Simulation summary

Crystal  Symmetry  System  Method  Remark  Bulk modulus B$_0$ [GPa]  measured
La$_2$NiAs  Pnma, orthorhombic  -  DFT-r2SCAN  -  63  -
Cu$_9$AuSn$_2$  P4/mmm, tetragonal  -  PET-OMat-S (machine-learned potential)  -  117  -
SrMoO$_4$ (strontium molybdate)  I4$_1$/amd, tetragonal  -  PET-MAD-S 1.6 (machine-learned potential)  -  66  SrMoO4 (I41/a): bulk modulus 73 GPa (from elastic constants compiled in Landolt-Börnstein)
HfTa3Nb2Ru6  P4mm  -  DFT-r2SCAN  -  240  -
Yb$_2$NiPdSb$_2$  P$\bar{4}$m2, tetragonal  on the lattice of Yb2PdPtSb2  SevenNet-l3i5 (machine-learned potential)  -  52  -
Sc$_4$Bi$_3$Te  Cmmm, orthorhombic  -  PET-OMat-S (machine-learned potential)  -  58  -
Ti$_2$N$_2$Se  P$\bar{3}$m1, trigonal  -  DFT-r2SCAN  -  164  -
NiPd$_3$  Cmmm, orthorhombic  on the lattice of PtPd3  DFT-r2SCAN  -  130  -
Ac2SeTeH2  P-3m1  on the lattice of Ac2SeTeF2  DFT-r2SCAN  -  52  -
CoRuSb$_2$  P2$_1$/m, monoclinic  -  PET-OMat-S (machine-learned potential)  -  128  -
AgCo$_3$Al$_4$  P4/mmm, tetragonal  -  DFT-PBEsol  -  159  -
Ga$_4$AlN$_2$As$_3$  Imm2, orthorhombic  -  DFT-r2SCAN  -  105  -
Hf$_3$RhNi$_2$Al$_3$  P$\bar{6}$2m, hexagonal  -  DFT-r2SCAN  -  160  -
InPtSi  Pnma  -  MACE-MPA-0 (machine-learned potential)  -  108  -
C$_3$H$_5$ClN$_2$Se  P2$_1$/c, monoclinic  -  rVV10  -  12  -
MoPd$_3$  R$\bar{3}$m, rhombohedral  -  EAM (force field)  -  144  -
Ta$_4$Fe$_5$Ge  P4/mmm, tetragonal  -  MACE-MPA-0 (machine-learned potential)  -  185  -
Ti4CuNi  P4/mmm  -  EAM (force field)  doubtful: it relaxed to a cell whose proportions differ from the given one's by over 8%  114  -
Ni (nickel)  -  -  DFT-PBEsol  -  226  bulk modulus 180 GPa (fcc, approximate value)
CsAg2TlSe2  P-3m1  -  GAM  -  23  -
LaZrSbO6  P312  -  DFT-PBEsol  -  135  -
Ti (titanium)  Fd$\bar{3}$m, cubic  -  DFT-r2SCAN  -  100  Ti (P63/mmc): bulk modulus 110 GPa (polycrystal, 99.0% Ti, annealed bar)
Mg$_3$WCu$_{12}$  P4/mmm, tetragonal  -  SevenNet-l3i5 (machine-learned potential)  -  128  -
Hf$_5$Ir$_4$Pd  P4/mmm, tetragonal  -  PET-MAD-S 1.6 (machine-learned potential)  -  181  -